Computed values

At the PET-OMat-S (machine-learned potential) level, TaMo2N3 in R32 shows a bulk modulus of 362 GPa.
At the DFT-r2SCAN level, CaHfV2O8 in I-4m2 shows a density of 4.982 g/cm³, a mean distance to the nearest neighbour of 1.794 Å, a lattice constant a of 6.985 Å, a lattice constant c of 6.128 Å and a mean distance from the Hf site to its 8 nearest neighbours of 2.223 Å.
At the DFT-r2SCAN level, La3CuN in P4/mmm shows a resistivity at 300 K of 75 μΩ cm.
At the MS-B86bl level, Nb2C in P-3m1 (+2.4% biaxial strain in the (10-10) plane) shows a volume of 14 Å³ per atom.
According to MS-PBEl, alpha-Ti in P63/mmc (+2% [0001] uniaxial strain, lateral dimensions fixed) has a density of states within about 0.2 eV of the Fermi level of 1.010 states/eV per atom, a mean Fermi velocity of 2.924 10⁵ m/s, an energy relative to the unstrained cell of 2.052 meV/atom and a uniaxial stress, positive in tension of 3.979 GPa.
At the AM05 level, Ca2HfSnO6 in C2/m (remark: doubtful) shows a hole mass (harmonic mean over directions) of 2.507 m_e.
According to DFT-r2SCAN, SrTe2 in I4/mcm (on the lattice of CaTe2) has a mean distance to the nearest neighbour of 2.947 Å and a mean distance from the Sr site to its 8 nearest neighbours of 3.325 Å.
At the DFT-r2SCAN level, NbTiB4 in P6/mmm shows a resistivity at 300 K of 6 μΩ cm.
According to MACE-MPA-0 (machine-learned potential), BP in R-3m has a volume of 12 Å³ per atom. Experiment gives BP (F-43m) a volume of 11.77 Å³/atom (diffraction).
According to rVV10, ZnWO4 in I41/a has a volume of 12 Å³ per atom. In experiments on ZnWO4 (P2/c), the volume is 11.03 Å³/atom (diffraction).
At the MACE-MPA-0 (machine-learned potential) level, Sr2Ca2SbBiO in I4mm (+1% uniaxial strain along [001]) shows a volume of 29 Å³ per atom.
According to PET-MAD-S 1.6 (machine-learned potential), InCu in P63/mmc has a lowest optical phonon at the zone centre (negative if imaginary) of 99.43 cm⁻¹.
According to DFT-r2SCAN, SrSc2O4 in P21/m has a shear modulus (Hill average) of 60.82 GPa, a Young's modulus (Hill average) of 157.3 GPa, a Poisson's ratio (Hill average) of 0.293, a longitudinal speed of sound in a polycrystal of 7.078 km/s and a transverse speed of sound in a polycrystal of 3.830 km/s.
According to DFT (LDA), Ge2SiC in P-4m2 (at 6 GPa) has a density of states within about 0.2 eV of the Fermi level of 0.061 states/eV per atom.
According to DFT (LDA), ZrPtZn in Cmcm has a volume of 17 Å³ per atom.
According to PET-OMat-S (machine-learned potential), K2Na2STe in P4mm has a bulk modulus of 19 GPa.
At the DFT-HSE06 level, La2AuCu in Fm-3m shows a volume of 26 Å³ per atom.
According to DD-PBE0, Ag6AsPS8 in Pm has a calculated smallest direct gap of 1.778 eV.
According to PET-OMat-S (machine-learned potential), Ta3ZrTi2N6 in P4/mmm has a formation energy of -1.4 eV per atom.
At the PET-OMat-S (machine-learned potential) level, Ti6Nb2MoNi3 in Cmmm shows a bulk modulus of 142 GPa.
At the PET-OMAD-S (machine-learned potential) level, NaBaAgSnTe4 in I-4 shows a highest zone-centre vibration of the computed cell of 182.3 cm⁻¹.
According to DFT-PBEsol, GeSi4C5 in R3m has a volume of 11 Å³ per atom.
According to HSE06+D3, VNO5 in P4/nmm has a lowest optical phonon at the zone centre (negative if imaginary) of -135.4 cm⁻¹.
At the OFR2 level, Ca2LaTaO6 in R-3 shows a volume of 14 Å³ per atom.
At the DFT-r2SCAN level, wurtzite CdSe in P63mc ((10-10)-plane biaxial strain: +1%) shows a volume of 29 Å³ per atom. Measurements on unstrained CdSe (P63mc) find a volume of 28.05 Å³/atom (diffraction).
At the SevenNet-l3i5 (machine-learned potential) level, AgNi7 in P4/mmm (lattice parameters set to AgCu7 values) (remark: without LO-TO splitting) shows a highest zone-center phonon frequency of 247 cm⁻¹.
At the r2SCAN+D3(BJ)-ATM+SOC level, Ga2TaAsO8 in Cmmm ((010)-plane biaxial strain: -2.4%) shows an energy relative to the unstrained cell of 25.01 meV/atom and a mean in-plane stress, positive in tension of -17.28 GPa.
At the PET-OMat-S (machine-learned potential) level, Pd2AgGa in I4/mmm shows an elastic constant C44 of 47.37 GPa and a Poisson's ratio (Hill average) of 0.430.
At the GFN1-xTB (tight binding) level, Ti2Ge5C7 in R3m shows a volume of 12 Å³ per atom.
According to DFT-PBEsol, WC-type ZrSe has a formation energy of -1.5 eV per atom.
According to DFT-HSE06, Ga4Al3P3Sb4 in R3m has a volume of 25 Å³ per atom.
At the DFT-HSE06 level, LuSb2O4Cl in P4/mmm ((100)-plane biaxial strain: +2.4%) shows a calculated band gap of 1.8 eV.